Calculated properties

TlCdSbBr6 in P312, No. 149 was studied in CAM-B3LYP, where its calculated widest gap near the Fermi level equals 5.861 eV and its calculated gap between filled and empty levels equals 5.861 eV.
Experiment gives undoped CdSe (wurtzite, P63mc) a band gap of 1.73 eV. The point defect Nb_Cd in wurtzite cadmium(II) selenide (25% Nb substitution) was studied in DSH (remark: doubtful: the moment doesn't fit the electron count, so bands are partly filled on this k-mesh), where its calculated widest gap near the Fermi level equals 0.542 eV, its calculated gap between filled and empty levels equals 0.000 eV, its net spin moment of the cell equals 2.25 μB and its largest spin moment on one atom equals 1.666 μB.
Within DD-r2SCANH, the point defect Si_C in RbCrC2O6 in R-3, No. 148 (1 out of 8) is found to have a calculated widest gap near the Fermi level of 6.340 eV, a calculated gap between filled and empty levels of 6.340 eV, a net spin moment of the cell of 12 μB and a largest spin moment on one atom of 2.662 μB.
The point defect Sn_Bi (site 2 of 2) in CaBi2ZrO6 in R3, No. 146 (1 out of 8) was studied in HISS (remark: doubtful), where its calculated widest gap near the Fermi level equals 1.968 eV.
The point defect Br_S in CdZn2STe2 in Imm2, No. 44 (1 out of 5) was studied in WC, where its calculated widest gap near the Fermi level equals 0.767 eV and its calculated gap between filled and empty levels equals 0.000 eV.
The neutral point defect Zn_Hg in HgZnTe2 in Pna21, No. 33 (supercell size: 32 atoms) was studied in r2SCAN, where its calculated widest gap near the Fermi level equals 0.678 eV and its calculated gap between filled and empty levels equals 0.678 eV.
Within HSE06, Al substituting for Si in TiSi2C3 in Imm2 (1 in 10) is found to have a calculated widest gap near the Fermi level of 1.673 eV and a calculated gap between filled and empty levels of 0.000 eV.
The point defect Te_Se in Pb2Cd2S3Se in R-3m, No. 166 (1 out of 4) was studied in LDA, where its calculated widest gap near the Fermi level equals 0.245 eV and its calculated gap between filled and empty levels equals 0.245 eV.
Within B1WC, a neutral Rb-on-K antisite in RbKMgH4 in #107 (63-atom cell) is found to have a calculated widest gap near the Fermi level of 4.306 eV and a calculated gap between filled and empty levels of 4.306 eV.
The point defect In_Cd (site 2 of 2) in CdZnO2 in P2, No. 3 (1 out of 6) was studied in HSE06, where its calculated widest gap near the Fermi level equals 1.129 eV and its calculated gap between filled and empty levels equals 0.000 eV.
The neutral point defect V_In (site 1 of 2) in CaIn2SnO6 in R3, No. 146 (supercell size: 30 atoms) was studied in LDA (remark: doubtful: the cell, or its vacuum, may be too small for this result), where its calculated widest gap near the Fermi level equals 1.004 eV and its calculated gap between filled and empty levels equals 0.215 eV.
In5Ga3Te2Se6 in P3m1, No. 156 was studied in HSE06+D3(BJ), where its calculated widest gap near the Fermi level equals 0.738 eV and its calculated gap between filled and empty levels equals 0.738 eV.
Experiment gives undoped ZnSnAs2 (I-42d) a band gap of 0.73 eV. Be substituting for Zn in chalcopyrite ZnSnAs2 in I-42d (1 in 8) was studied in evGW@r2SCAN, where its calculated widest gap near the Fermi level equals 0.772 eV and its calculated gap between filled and empty levels equals 0.772 eV.
As measured, GaSe (P63/mmc) has a band gap of 2.0 eV. Within r2SCAN50, beta-gallium monoselenide in P63/mmc, No. 194 is found to have a calculated widest gap near the Fermi level of 4.020 eV and a calculated gap between filled and empty levels of 4.020 eV.
Within AM05, the point defect Sb_Pb (4-fold site) in Pb2Cd2S3Te in Pm, No. 6 (1 out of 8) is found to have a calculated widest gap near the Fermi level of 0.879 eV and a calculated gap between filled and empty levels of 0.000 eV.
Within HSE06, the neutral point defect Al_As (site 3 of 7) in InGa3Al3As7 in R3m, No. 160 (supercell size: 42 atoms) (remark: doubtful: the moment doesn't fit the electron count, so bands are partly filled on this k-mesh) is found to have a calculated widest gap near the Fermi level of 0.418 eV, a calculated gap between filled and empty levels of 0.000 eV, a net spin moment of the cell of 1 μB and a largest spin moment on one atom of 0.080 μB.
A neutral S-on-Ge antisite in Li2MgGeS4 in I-4 (32-atom cell) was studied in PBE0-1/3, where its calculated widest gap near the Fermi level equals 2.485 eV and its calculated gap between filled and empty levels equals 2.485 eV.
Within HSE06, the point defect Sb_P (site 2 of 2) in CsSiP2O7F in P21, No. 4 (1 out of 8) is found to have a calculated widest gap near the Fermi level of 5.391 eV and a calculated gap between filled and empty levels of 5.391 eV.
When undoped Al2SiO5 (kyanite, P-1) is measured, the band gap is 9.4 eV (300 K, normal-incidence specular reflectance). Within r2SCAN+D3(BJ), the point defect Hg_Al (site 2 of 4) in kyanite (Al2SiO5) (1 out of 8) is found to have a calculated widest gap near the Fermi level of 3.897 eV and a calculated gap between filled and empty levels of 0.338 eV.
Within HSE06, Ga7AsSb6 in Imm2, No. 44 is found to have a calculated widest gap near the Fermi level of 0.658 eV and a calculated gap between filled and empty levels of 0.658 eV.
Experimentally, undoped WO3 (phase not stated) has a band gap of 2.7 eV (indirect, approximate). Se substituting for O (next to 1 W) in WO3 in P63cm (1 in 18) was studied in MS-PBEl, where its calculated widest gap near the Fermi level equals 0.938 eV and its calculated gap between filled and empty levels equals 0.938 eV.
Within PBEsol, the point defect La_Ca (8-fold site) in Ca4IrO6 in R-3c, No. 167 (1 out of 16) is found to have a calculated widest gap near the Fermi level of 2.397 eV and a calculated gap between filled and empty levels of 0.000 eV.
When undoped CsIO3 (R3m) is measured, the band gap is 4.2 eV (powder). Within HSE06, Ti replacing I in orthorhombic CsIO₃ in Pmn2₁ (substitution level 1/6) is found to have a calculated widest gap near the Fermi level of 2.971 eV, a calculated gap between filled and empty levels of 2.971 eV, a net spin moment of the cell of 1 μB and a largest spin moment on one atom of 0.574 μB.
Within mBEEF, Sn substituting for Si in HfSi2O6 in C2/c (25% Sn) is found to have a calculated widest gap near the Fermi level of 4.583 eV and a calculated gap between filled and empty levels of 4.583 eV.
Be substituting for Cu in MgCu2SiSe4 in Pmn21 (1 in 8) was studied in HSE06 (remark: doubtful: the cell isn't fully relaxed), where its calculated widest gap near the Fermi level equals 1.937 eV and its calculated gap between filled and empty levels equals 0.000 eV.
Within r2SCAN, the neutral point defect Y_Sc (site 3 of 5) in YSc5InN7 in Cm, No. 8 (supercell size: 28 atoms) is found to have a calculated widest gap near the Fermi level of 0.999 eV and a calculated gap between filled and empty levels of 0.999 eV.
A neutral Zn-on-Ga antisite in ZnGaNO in Pmc21 (32-atom cell) was studied in DD-r2SCANH (remark: doubtful: the run may have ended in a false, metastable or unconverged electronic or spin state), where its calculated widest gap near the Fermi level equals 2.415 eV, its calculated gap between filled and empty levels equals 0.000 eV, its net spin moment of the cell equals 0.500 μB and its largest spin moment on one atom equals 0.109 μB.
AsS2 in P21, No. 4 was studied in DD-RSH-CAM, where its calculated widest gap near the Fermi level equals 2.279 eV and its calculated gap between filled and empty levels equals 2.279 eV.
In the lab, undoped LaNbO4 (monoclinic fergusonite, C2/c) shows a band gap of 4.35 eV (powder, UV-vis diffuse reflectance). Within CAM-B3LYP, the point defect Ru_Nb in fergusonite lanthanum orthoniobate in C2/c, No. 15 (1 out of 4) (remark: doubtful) is found to have a calculated widest gap near the Fermi level of 5.195 eV.
In3Al4AsSb6 in R3m, No. 160 was studied in HSE06, where its calculated widest gap near the Fermi level equals 0.408 eV and its calculated gap between filled and empty levels equals 0.408 eV.
As measured, undoped SrBi2O6 (P-31m) has an optical gap of 2.0 eV (diffuse reflectance). Within HSE06, a vanadium-on-bismuth substitution in SrBi2O6 in P-31m, No. 162 (1 out of 6) is found to have a calculated widest gap near the Fermi level of 2.767 eV and a calculated gap between filled and empty levels of 2.767 eV.
Measurements on MgMoO4 (C2/m) find an optical gap of 4.97 eV (the energy at which the edge's Urbach tails converge, from 100 to 500 K, by optical absorption, on a single crystal). beta-magnesium molybdate in C2/m, No. 12 was studied in HSE06, where its calculated widest gap near the Fermi level equals 5.147 eV and its calculated gap between filled and empty levels equals 5.147 eV.